## sodium lithium selenide (NaLiSe2) [No. 194]
DFT-LDA results
volume per atom: 21 Å^3/atom

## Li2InSn [Fm-3m]
SevenNet-l3i5 (machine-learned potential) results
lowest optical phonon frequency at Γ (imaginary shown as negative): 49.56 cm^-1

## purple plague (AuAl2) [Fm-3m], at 8 GPa
PET-OMat-S (machine-learned potential) results
volume per atom: 17 Å^3/atom
lab value: AuAl2 (Fm-3m) at ambient pressure: volume 18.00 Å³/atom (diffraction)

## KNaAl2Te4 [I422], +1.5% uniaxial strain along [001]
PET-OMAD-S (machine-learned potential) results
volume per atom: 30 Å^3/atom

## lead germanide (PbGe3) [No. 186]
PET-MAD-S 1.6 (machine-learned potential) results
volume per atom: 28 Å^3/atom

## Ge5 Si3 [No. 156], at 0.5 GPa
DFT (PBE) results
calculated bandgap: 0.4 eV

## CuGaSSe [Cc], at 8 GPa
PET-OMat-S+D3(BJ) (machine-learned potential) results
volume per atom: 18 Å^3/atom

## 2H Cu3Al martensite, (001)-plane biaxial strain: -1%
EAM (force field) results
remark: doubtful: it relaxed to a cell whose proportions differ from the given one's by over 8%
energy relative to the unstrained structure: 2.177 meV atom⁻¹
average in-plane stress (tensile positive): -2.962 GPa

## TaGe [F-43m]
DFT (PBE) results
remark: without LO-TO splitting
highest Γ-point phonon frequency: 234 cm^-1

## TiTaO4 [Cmmm], -1% biaxial strain in the (100) plane
DFT (PBEsol) results
a-axis length: 6.642 angstrom
lattice parameter b: 6.680 angstrom
cell length c: 2.954 angstrom
volumetric mass density: 7.420 g/cm³
⟨dNN⟩: 1.982 angstrom
minimum first-shell distance around Ti: 1.975 angstrom

## O11 Sb2 Ti2 V2 [No. 12]
PBE+U results
calculated Eg sampled on the k-grid (possibly larger than the full-zone gap, set to 0 when less than 0.1 eV): 0.00 eV

## Ag4FCl3 [P4/mmm], +0.5% biaxial strain in the (110) plane
DFT (PBEsol) results
strain along the (110) plane normal: -0.594 %

## Co1 Ge2 Ni3 Si2 [No. 99], uniaxial [001] strain of +0.8%
DFT (PBEsol) results
average DOS within approximately ±0.2 eV of the Fermi level: 0.220 states/eV per atom
energy relative to the unstrained structure: 0.667 meV atom⁻¹
uniaxial tensile stress (negative in compression): 2.256 GPa

## scandium nickel telluride (Sc6NiTe2) [No. 189]
SevenNet-l3i5 (machine-learned potential) results
formation energy per atom: -0.7 eV per atom

## rock-salt zirconium(III) nitride
revPBE results
C44: 115.4 GPa
Poisson's ratio νH in the Hill approximation: 0.251
polycrystalline longitudinal sound velocity: 7.806 km s⁻¹
transverse wave speed cT in a polycrystalline solid: 4.503 km s⁻¹
Debye temperature from elastic wave velocities: 645.5 K
lab value: C44 138 GPa (rock salt), Poisson's ratio 0.25, Debye temperature 515 K (calorimetric)

## MgMnGe [P4/nmm], -1.5% uniaxial strain along [001]
WC results
average DOS within approximately ±0.2 eV of the Fermi level: 0.578 states/eV per atom
spin polarisation in the vicinity of the Fermi level: -24.31 %
maximum site-projected spin moment: 2.075 μ_B
lab value: unstrained MgMnGe (P4/nmm): ordered moment 2.9 μB (powder, for Mn, 2 K, neutron diffraction)

## cesium lanthanum sulfide (CsLaS2) [No. 166]
DFT (PBE) results
volume per atom: 33 Å^3/atom

## RuCoNi [I4mm]
DFT (PBEsol) results
volume per atom: 11 Å^3/atom

## sodium tantalum niobium oxide (Na2TaNbO6) [No. 123], uniaxial [110] strain of +3.6%
DFT-LDA results
calculated lowest direct band-gap energy E_dir: 2.011 eV

## AlIn4GaTe3Se3, sheet, +1.5% biaxial strain in its plane
DFT (PBEsol) results
remark: doubtful
ionization energy: 5.5 eV

## EuFe4Ge2 [P42/mnm]
PBE+U results
net magnetic moment μ: 0.3 Bohr magnetons per atom

## tin hafnium zirconium oxide (Sn2HfZrO6) [No. 123]
DFT (PBEsol) results
a-axis length: 4.112 angstrom
cell length c: 8.227 angstrom
volumetric mass density: 7.200 g/cm³
⟨dNN⟩: 2.220 angstrom

## Ni-Au-Sn compound Ni2AuSn [No. 225]
PET-OMat-S (machine-learned potential) results
G_Hill: 21.83 GPa
Young's modulus (Voigt–Reuss–Hill average): 62.39 GPa
C11: 149.0 GPa
C12: 144.1 GPa
C44: 61.53 GPa
Poisson's ratio νH in the Hill approximation: 0.429

## lithium titanium oxide (Li3Ti8O16) [No. 115], uniaxial [001] strain of -1.5%
DFT (PBEsol) results
volume per atom: 11 Å^3/atom